zinc tin arsenide (No. 160) by HSE12s => calculated VBM–CBM gap 0.0 eV [observed: ZnSnAs2 (I-42d): band gap = 0.7 eV (polycrystal, thermal gap from Arrhenius slope of high-temperature conductivity)]
AgLiB2Te4 (No. 82) by r²SCAN => calculated VBM–CBM gap 1.7 eV
zinc-blende GeC (F-43m) by HSE06 => calculated VBM–CBM gap 2.4 eV
Ga2Se2Te (No. 109), -1% uniaxial strain along [001] by HSE06 => calculated VBM–CBM gap 2.6 eV
Ag3Pd2Mg (No. 191) by HSEsol => calculated VBM–CBM gap 0.0 eV
PtZrHfSe3STe2 (No. 8) by HSE06+D3(BJ) => calculated VBM–CBM gap 0.7 eV
Zr4CdGa (I422), +1% uniaxial strain along [110] by r²SCAN => calculated VBM–CBM gap 0.0 eV
Pd3Fe2Mn (No. 123) by PBEsol+DMFT (remark: not the ground state) => calculated VBM–CBM gap 0.0 eV
AgAuYMg (No. 216) by HSEsol => calculated VBM–CBM gap 0.0 eV
Al5As2Sb3 (No. 160) by evGW@r2SCAN => calculated VBM–CBM gap 1.7 eV
Ta2Nb2Pt (Cm), +1.2% uniaxial strain along [010] by HISS => calculated VBM–CBM gap 0.0 eV
MgGeN2 (I-42d), at 3 GPa by RS-DDH => calculated VBM–CBM gap 4.4 eV [observed: MgGeN2 (Pna21): band gap = 4.28 eV (film, optical transmittance)]
ZnMgSe2 (No. 160), -3.6% biaxial strain in the (0001) plane by HSE06 => calculated VBM–CBM gap 2.8 eV
GaAl3As4 (P3m1) by HSE06 => calculated VBM–CBM gap 2.0 eV [observed: Ga0.25Al0.75As (alloy, F-43m): band gap = 2.0 eV (300 K, indirect, Schottky barrier photoresponse)]
Ti2TaRe3 (P3m1) by HSE06 => calculated VBM–CBM gap 0.0 eV
Zn2ScLa (No. 123) by HSE06 => calculated VBM–CBM gap 0.0 eV